According to r2SCAN meta-GGA, Mg8Fe2O11 (P-1) has a largest atomic magnetic moment of 3.89 μB, a Js of 0.00 T and a magnetic energy difference ΔE = E_other − EFM (lowest-energy other order) of -2 meV per magnetic atom. According to r²SCAN+rVV10, MnTiTe2 (P2_1/c) has a largest atomic magnetic moment of 3.83 μB, a Js of 0.00 T and a magnetic energy difference ΔE = E_other − EFM (lowest-energy other order) of -3.7 meV per magnetic atom. At the r²SCAN+U level, CsFeO2 (Cmce) shows a largest atomic magnetic moment of 3.64 μB, a Js of 0.00 T and a magnetic energy difference ΔE = E_other − EFM (lowest-energy other order) of -242 meV per magnetic atom. Experimentally, CsFeO2 (Pbca) has an ordered moment of 3.9 μB (for Fe, neutron powder diffraction). At the r²SCAN+U level, NiSc2O4 (P2_1/c) shows a largest atomic magnetic moment of 1.65 μB, a Js of 0.00 T and a magnetic energy difference ΔE = E_other − EFM (lowest-energy other order) of -37 meV per magnetic atom. According to r2SCAN meta-GGA, NaMnAs (P4/nmm) has a largest atomic magnetic moment of 3.96 μB, a Js of 0.00 T and a magnetic energy difference ΔE = E_other − EFM (lowest-energy other order) of -461.2 meV per magnetic atom. Experiment gives NaMnAs (P4/nmm) an ordered moment of 4.01 μB (PbFCl type, for Mn, extrapolated to 0 K). According to r2SCAN meta-GGA, CuHfF2 (I4/mmm) (remark: the magnetic order is undecided) has a largest atomic magnetic moment of 0.03 μB, a Js of 0.03 T and an absolute value of the spin polarization at EF of 10 %. At the r²SCAN+rVV10 level, CuFe2SnC2O4F12 (C2/c) shows a largest atomic magnetic moment of 4.00 μB, a Js of 0.04 T and a magnetic energy difference ΔE = E_other − EFM (lowest-energy other order) of -76 meV per magnetic atom. According to r²SCAN+U+rVV10, InCrBr7 (P-1) (remark: the magnetic order is undecided) has a largest atomic magnetic moment of 2.91 μB, a Js of 0.13 T and a magnetic energy difference ΔE = E_other − EFM (lowest-energy other order) of -1 meV per magnetic atom. According to r²SCAN+rVV10, MnTaNb2S6 (P6_322) has a largest atomic magnetic moment of 4.09 μB, a Js of 0.28 T, an absolute value of the spin polarization at EF of 54 % and a magnetic energy difference ΔE = E_other − EFM (lowest-energy other order) of 17 meV per magnetic atom. According to r2SCAN meta-GGA, GeVO4 (Cmmm) has a largest atomic magnetic moment of 0.76 μB, a Js of 0.00 T and a magnetic energy difference ΔE = E_other − EFM (lowest-energy other order) of -24 meV per magnetic atom. At the r²SCAN+U level, Na4FeOsW2O12 (P-1) shows a largest atomic magnetic moment of 4.00 μB, a Js of 0.00 T and a magnetic energy difference ΔE = E_other − EFM (lowest-energy other order) of -75 meV per magnetic atom. According to r2SCAN meta-GGA, PdSb2O6 (P-31m) has a largest atomic magnetic moment of 1.37 μB, a Js of 0.00 T and a magnetic energy difference ΔE = E_other − EFM (lowest-energy other order) of -36 meV per magnetic atom. At the r2SCAN meta-GGA level, Ti5VCrSb (Pmm2) shows a largest atomic magnetic moment of 3.08 μB, a Js of 0.00 T and an absolute value of the spin polarization at EF of 0.00 %. At the r2SCAN meta-GGA level, Y2Fe2CoIr (C2/m) shows a largest atomic magnetic moment of 2.84 μB, a Js of 0.69 T, an absolute value of the spin polarization at EF of 47 % and a magnetic energy difference ΔE = E_other − EFM (lowest-energy other order) of 65 meV per magnetic atom. At the r2SCAN meta-GGA level, GdGaO2 (P21) (remark: the magnetic order is undecided) shows a largest atomic magnetic moment of 6.86 μB, a Js of 0.00 T, an absolute value of the spin polarization at EF of 0.00 % and a magnetic energy difference ΔE = E_other − EFM (lowest-energy other order) of -3 meV per magnetic atom. According to r²SCAN+rVV10, CrRuTe3 (P-31c) has a largest atomic magnetic moment of 3.14 μB, a Js of 0.00 T, an absolute value of the spin polarization at EF of 0.00 % and a magnetic energy difference ΔE = E_other − EFM (lowest-energy other order) of -18 meV per magnetic atom. At the r²SCAN+U level, Ca3CuOsO6 (R-3c) shows a largest atomic magnetic moment of 1.30 μB, a Js of 0.00 T and a magnetic energy difference ΔE = E_other − EFM (lowest-energy other order) of -28 meV per magnetic atom. According to r²SCAN+U, Y3MnO6 (P1) (remark: the magnetic order is undecided) has a largest atomic magnetic moment of 3.40 μB, a Js of 0.35 T and a magnetic energy difference ΔE = E_other − EFM (lowest-energy other order) of 0.0 meV per magnetic atom. According to r2SCAN meta-GGA, ZrCoPd2 (Fm-3m) has a largest atomic magnetic moment of 2.18 μB, a Js of 0.00 T, an absolute value of the spin polarization at EF of 0.00 % and a magnetic energy difference ΔE = E_other − EFM (lowest-energy other order) of -41 meV per magnetic atom. At the r2SCAN meta-GGA level, Nb4Mn6BeZn (P-3m1) shows a largest atomic magnetic moment of 2.93 μB, a Js of 0.00 T, an absolute value of the spin polarization at EF of 0.00 % and a magnetic energy difference ΔE = E_other − EFM (lowest-energy other order) of -208 meV per magnetic atom. According to r²SCAN+rVV10, nickel diselenide (R-3m) (remark: the magnetic order is undecided) has a largest atomic magnetic moment of 0.14 μB, a Js of 0.03 T, an absolute value of the spin polarization at EF of 38 % and a magnetic energy difference ΔE = E_other − EFM (lowest-energy other order) of 0.9 meV per magnetic atom. According to r2SCAN meta-GGA, Fe4Ni2Pt (C2/m) has a largest atomic magnetic moment of 3.00 μB, a Js of 1.87 T, an absolute value of the spin polarization at EF of 61 % and a magnetic energy difference ΔE = E_other − EFM (lowest-energy other order) of 107 meV per magnetic atom. At the r2SCAN meta-GGA level, MnPd7 (Fm-3m) shows a largest atomic magnetic moment of 4.27 μB, a Js of 0.63 T, an absolute value of the spin polarization at EF of 56 % and a magnetic energy difference ΔE = E_other − EFM (lowest-energy other order) of 24 meV per magnetic atom. According to r2SCAN meta-GGA, LiMg7Fe8Ge8 (P4mm) has a largest atomic magnetic moment of 2.69 μB, a Js of 0.61 T, an absolute value of the spin polarization at EF of 6 % and a magnetic energy difference ΔE = E_other − EFM (lowest-energy other order) of 8 meV per magnetic atom. At the r2SCAN meta-GGA level, HfMnNiZn2Ge4 (Pmm2) (remark: the magnetic order is undecided) shows a largest atomic magnetic moment of 3.49 μB, a Js of 0.23 T, an absolute value of the spin polarization at EF of 0.00 % and a magnetic energy difference ΔE = E_other − EFM (lowest-energy other order) of 0.0 meV per magnetic atom. According to r2SCAN meta-GGA, Sc3Ge2 (I4/mcm) (remark: the magnetic order is undecided) has a largest atomic magnetic moment of 0.09 μB, a Js of 0.04 T, an absolute value of the spin polarization at EF of 10 % and a magnetic energy difference ΔE = E_other − EFM (lowest-energy other order) of 1 meV per magnetic atom. At the r²SCAN+U level, Ru3O8 (P21/c) shows a largest atomic magnetic moment of 1.23 μB, a Js of 0.00 T and an absolute value of the spin polarization at EF of 0.00 %. According to r²SCAN+rVV10, Cu2Hg2O5 (P4/mmm) has a largest atomic magnetic moment of 0.33 μB, a Js of 0.11 T, an absolute value of the spin polarization at EF of 74 % and a magnetic energy difference ΔE = E_other − EFM (lowest-energy other order) of 9 meV per magnetic atom. According to r2SCAN meta-GGA, NbMoMn4InSn (P4/mmm) has a largest atomic magnetic moment of 3.59 μB, a Js of 0.99 T and an absolute value of the spin polarization at EF of 40 %. According to r²SCAN+U, MgNiZrO4 (P2_1/c) has a largest atomic magnetic moment of 1.67 μB, a Js of 0.00 T and a magnetic energy difference ΔE = E_other − EFM (lowest-energy other order) of -64 meV per magnetic atom. At the r2SCAN meta-GGA level, CaLa2IrO6 (R-3) (remark: the magnetic order is undecided) shows a largest atomic magnetic moment of 0.49 μB, a Js of 0.08 T and a magnetic energy difference ΔE = E_other − EFM (lowest-energy other order) of 0.0 meV per magnetic atom. At the r2SCAN meta-GGA level, tau-manganese aluminum shows a largest atomic magnetic moment of 3.17 μB, a Js of 0.00 T, an absolute value of the spin polarization at EF of 0.00 % and a magnetic energy difference ΔE = E_other − EFM (lowest-energy other order) of -47 meV per magnetic atom. Experiment gives MnAl (L1_0, P4/mmm) a saturation magnetisation of 0.704 T. Experiment gives MnAl (τ, P4/mmm) an ordered moment of 1.94 μB (for Mn).